DFT results

- HfN in P63/mmc, started as P63/mmc: RPBE (remark: doubtful: it includes the strain energy of another functional's geometry) ΔHf -1.72 eV per atom; vs measured: HfN (B1, Fm-3m): formation enthalpy -88.2 kcal/mol (298 K)
- CoFe in Cmmm, no. 65, at 4 GPa: PBE density of states N(E) averaged over approximately EF ± 0.2 eV 0.760 states/eV per atom, Fermi velocity averaged over the Fermi surface 4.087 10⁵ m/s, spin polarisation of the electronic states near the Fermi level -59.38 %, largest atomic spin magnetic moment 2.643 Bohr magnetons; vs measured: Fe0.5Co0.5 (B2, Pm-3m) at ambient pressure: ordered moment 3 μB (for Fe, ordered alloy, approximate value, polarised neutron diffraction)
- TiSiC2 in P63mc, no. 186, +1.5% uniaxial strain along [0001]: PBE unit cell dimension a 3.182 Å, c lattice constant 10.88 Å, volumetric mass density 3.480 g/cm³, mean nearest-neighbour distance 1.949 Å, shortest bond length from Ti to its first coordination sphere 2.010 Å, longest Ti–X distance (X = first-shell neighbor) 2.110 Å
- CaMgFeH6 in F-43m, +1.5% biaxial strain in the (110) plane: PBEsol (remark: without LO-TO splitting) highest-frequency Γ mode without LO–TO splitting 1802 1/cm
- Zr3Si3N8 in R3, no. 146: MACE-MPA-0 (machine-learned potential) atomic volume 11.9 Å³ per atom
- CrF2 in P21/c, no. 14: r²SCAN net magnetization 1.33 μB per atom
- berndtite (SnS2) in P-3m1, no. 164: SevenNet-l3i5+D3(BJ) (machine-learned potential) ΔHf -0.54 eV per atom; vs measured: formation enthalpy -0.578 eV/atom (298 K)
- SrHfO3 in R3m, no. 160, at 20 GPa: B3LYP computed band gap 5.86 eV; vs measured: SrHfO3 (cubic perovskite, Pm-3m) at ambient pressure: band gap 6.1 eV
- vacancy-ordered double perovskite Cs2SnCl6: PBE atomic volume 34.4 Å³ per atom; vs measured: volume 30.97 Å³/atom (diffraction)
- InGaN2 in P3m1, no. 156: HSE06@PBE computed band gap 1.36 eV; vs measured: In0.5Ga0.5N (alloy, wurtzite, P63mc): band gap 1.75 eV (film, 295 K, optical absorption)
- B1 ZrN: SCAN density of states N(E) averaged over approximately EF ± 0.2 eV 0.323 states/eV per atom, Fermi velocity averaged over the Fermi surface 10.50 10⁵ m/s
- TiAl in P-6m2, no. 187, -3% biaxial strain in the (0001) plane: LDA lowest zone-center optical phonon frequency (negative if imaginary) 182.3 1/cm
- GeSi9 in I-4, no. 82: PBEsol ΔHf 0.00 eV per atom
- MgIn2SnO6 in P-6m2, no. 187: MACE-MPA-0 (machine-learned potential) (remark: without LO-TO splitting) highest-frequency Γ mode without LO–TO splitting 618 1/cm
- KScTi2O6 in Fm-3m: LDA mh* (harmonic average over directions) 0.978 m_0, isotropic shear modulus μ (Hill approximation) 109.5 GPa, Young's modulus (Voigt–Reuss–Hill average) 279.8 GPa, stiffness matrix element C11 405.2 GPa, stiffness matrix element C12 111.7 GPa
- Bi2O3 in Fdd2, no. 43, +2% biaxial strain in the (010) plane, other dimensions held: PET-MAD-S 1.6 (machine-learned potential) strain-induced change in total energy 3.266 meV per atom, half-trace of the in-plane stress tensor (compression negative) 1.460 GPa
- moissanite-6H (SiC), +1% biaxial strain in the (10-10) plane: Tersoff (force field) strain-induced change in total energy 3.449 meV per atom, half-trace of the in-plane stress tensor (compression negative) 5.248 GPa
- WPdGe in P-62m, no. 189: PET-OMAD-S (machine-learned potential) atomic volume 14.9 Å³ per atom
- InAgO in Cmme, no. 67: PBE atomic volume 20.6 Å³ per atom
- Pt4GeHf in P-6m2, no. 187: PBEsol ΔHf -0.59 eV per atom
- antifluorite K2PtCl6 in Fm-3m, no. 225: HSE06@PBE computed band gap 3.15 eV
- rock-salt CsCl in Fm-3m, +1% uniaxial strain along [110]: revPBE+D3 atomic volume 46.0 Å³ per atom; vs measured: unstrained CsCl (Fm-3m): volume 43.24 Å³/atom (diffraction)
- In3GaSe3S in P3m1: PBE+D4 conduction-band effective mass 0.09 m_0
- TaCu in P4/mmm, no. 123: PBE ΔHf 0.13 eV per atom